Computed values

We ran r2SCAN meta-GGA on Li3GaAl2O6 in C2/m, no. 12 and found that its volume per atom is 8 Å³/atom.
When Na3MoF6 in P2_1/c, no. 14 is calculated with r2SCAN+U, the volume per atom is 13 Å³/atom.
When ThCoC in P4_2/mmc, no. 131 is calculated with r2SCAN meta-GGA, the volume per atom is 17 Å³/atom.
We ran r2SCAN+rVV10 on Zn2(AsO4)(OH) in Pnnm, no. 58 and found that its volume per atom is 12 Å³/atom. In experiments on it, the volume is 12.06 Å³/atom (diffraction).